Computed values

| Crystal | Space group | Case | expt. | Functional | Remark | Result |
|---|---|---|---|---|---|---|
| SrAl4 | I4/mmm | - | - | AM05 | - | lowest optical phonon frequency at Γ (imaginary shown as negative) 73.27 cm^-1 |
| RbLaS2 | R-3m | -0.8% axial strain in the [0001] direction | - | GGA-PBEsol | - | harmonic average of the effective mass of holes over crystal directions 0.742 m_0; strain energy per atom 0.328 meV atom⁻¹; stress along the uniaxial loading direction (positive for tension) -0.400 GPa |
| GaBNSb | P-6m2 | - | - | PBE+D3(BJ) | - | ρ 5.221 g/cm³; average distance from each atom to its closest neighbor 2.028 angstrom; unit cell dimension a 3.512 angstrom; c-axis length 6.439 angstrom; mean Ga-site bond distance (CN = 3) 2.028 angstrom |
| InGaPAs | Pm | +3% biaxial strain in the (100) plane, other dimensions held | - | HSE06@PBE | doubtful: the step to a band edge, which was taken from another method's bands, may not hold here | calculated VBM–CBM gap 0.00 eV |
| YGaAl2O6 | R32 | R3 ordering, 25% unlike pairs | - | r²SCAN | doubtful: it includes the strain energy of another functional's geometry | total energy with respect to the R3 configuration with 100% unlike-atom pairs 93.68 meV atom⁻¹ |
| CuAu-ordered Ga0.5Al0.5N | - | - | - | SevenNet-0 (machine-learned potential) | - | volume per atom 11.2 Å^3/atom |
| WFeCu2Sb2 | P4mm | +4.5% axial strain in the [110] direction | - | TPSS | doubtful: the average over energy may be far from the value at the Fermi level itself, and can even change the other way | N(E) within ~0.4 eV of EF 0.709 states/eV per atom |
| InAlO3 | P6_3/mmc | P = 4.5 GPa | - | GGA-PBE | - | mean electronic dielectric constant ε∞ 3.893; n_avg (long-wavelength limit, mean over directions) 1.973; optical birefringence (extraordinary minus ordinary) -0.068 |
| YIn3N4 | Cmmm | - | - | GGA-PBE | without LO-TO splitting | highest-frequency Γ mode without LO–TO splitting 545 cm^-1 |
| ordered GeS0.25Te0.75 | Pm | (010) in-plane biaxial strain of +4.5%, no out-of-plane cell relaxation | - | rev-vdW-DF2 | - | harmonic average of the effective mass of holes over crystal directions 0.241 m_0; ⟨σ∥⟩ (tension positive) 1.670 GPa |
| Mn3SeTe2 | P-3m1 | - | - | GGA-PBEsol | - | magnetization M 2.12 Bohr magnetons per atom |
| Li2PtO2 | Immm | - | - | GGA-PBEsol | - | θD^el 373.0 K |
| manganese diselenide (MnSe2) | Pnma | with the lattice vectors of MnS2 | unstrained MnSe2 (cubic, Pa-3): ordered moment = 5 μB (for Mn, 4.2 K) | LDA | - | N(E) within ~0.4 eV of EF 0.706 states/eV per atom; highest spin moment of any atom 1.314 Bohr magnetons |
| Rb2TeO3 | C2/m | - | volume = 22.73 Å³/atom (diffraction) | GGA-PBEsol | - | volume per atom 23.1 Å^3/atom |
| anti-CdCl2-type cesium oxide | R-3m | -3.6% (0001) biaxial strain | unstrained Cs2O (R-3m): volume = 33.10 Å³/atom (diffraction) | MS2 | - | volume per atom 33.8 Å^3/atom |
| AuBiCl4 | Cmmm | P = 3 GPa | - | SevenNet-0+D3(BJ) (machine-learned potential) | - | volume per atom 26.8 Å^3/atom |
| magnesium zirconate (MgZrO3) | Cm | -1.2% (001) biaxial strain | - | GGA-PBE | - | volume per atom 12.2 Å^3/atom |
| Bi2AlFeO6 | R3 | - | - | WC | not the ground state | highest spin moment of any atom 3.707 Bohr magnetons; Hill shear modulus 67.88 GPa; E_VRH 174.8 GPa; second-order elastic constant C11 274.1 GPa; second-order elastic constant C12 136.0 GPa; second-order elastic constant C13 70.67 GPa |
| ordered Mg0.5Zn0.5O | R-3m | - | - | LDA | - | volume per atom 9.2 Å^3/atom |
| hafnium germanate (HfGeO4) | Cmmm | - | HfGeO4 (I41/a): volume = 10.34 Å³/atom (diffraction) | PBE+U | - | volume per atom 11.3 Å^3/atom |
| Ru4Mo3 | R-3m | - | - | GGA-PBE | doubtful: it includes the strain energy of another functional's geometry | ΔHf 0.16 eV atom⁻¹ |
| α-hafnium | - | - | shear modulus = 56 GPa (hcp, polycrystal, 298 K), Young's modulus = 137 GPa (polycrystal, 298 K), C11 = 181.1 GPa (single crystal, 298 K), C12 = 77.2 GPa (hcp, single crystal, 298 K, contains 4.1 mass% Zr), C13 = 66.1 GPa (hcp, single crystal, 298 K, contains 4.1 mass% Zr), C33 = 203.5 GPa (hcp, single crystal, 73 K, contains 4.1 mass% Zr) | PET-MAD-S 1.6 (machine-learned potential) | - | Hill shear modulus 48.93 GPa; E_VRH 122.2 GPa; second-order elastic constant C11 145.9 GPa; second-order elastic constant C12 59.00 GPa; second-order elastic constant C13 29.54 GPa; second-order elastic constant C33 200.9 GPa |
| zirconium diarsenide (ZrAs2) | Pnma | +4.5% [100]/[010] shear strain | - | r²SCAN | - | N(E) within ~0.4 eV of EF 0.171 states/eV per atom; strain energy per atom 12.79 meV atom⁻¹; tangential stress 4.600 GPa |
| lanthanum niobate (LaNbO4) | Pmc2_1 | - | - | GGA-PBE | - | ΔHf -3.11 eV atom⁻¹ |
| Ga2Sb3N4As | Imm2 | with the lattice vectors of Ga2Al3N4As | - | HSE03 | - | calculated VBM–CBM gap 0.00 eV |
| Na2MgMn3O8 | R-3m | - | - | LDA+U | - | magnetization M 0.64 Bohr magnetons per atom |
| wurtzite H4NF | - | - | - | GGA-PBEsol | doubtful | harmonic average of the effective mass of holes over crystal directions 7.205 m_0 |
| Y2Sc3AlN6 | Cm | - | - | rev-vdW-DF2 | - | electron effective mass m* 0.24 m_0 |
| KBiNb2O6 | Amm2 | - | - | GGA-PBEsol | - | ρ 6.691 g/cm³; average distance from each atom to its closest neighbor 2.105 angstrom; unit cell dimension a 8.103 angstrom; b-axis length 5.657 angstrom; c-axis length 5.737 angstrom; mean Nb-site bond distance (CN = 6) 2.022 angstrom |
| GeSi2O6 | C222 | -1.6% axial strain in the [100] direction | - | GGA-PBE | - | strain energy per atom 1.513 meV atom⁻¹; stress along the uniaxial loading direction (positive for tension) -1.878 GPa |
| ScLuTi2O6 | P-3m1 | +2.4% (10-10) biaxial strain | - | GGA-PBE | - | calculated VBM–CBM gap 0.00 eV |
| TiNbNO3 | P2_1 | - | - | GGA-PBEsol | - | ρ 5.549 g/cm³; average distance from each atom to its closest neighbor 1.957 angstrom; unit cell dimension a 4.877 angstrom; b-axis length 4.952 angstrom; c-axis length 5.106 angstrom; ∠(a, c) of the conventional cell 100.1 degrees |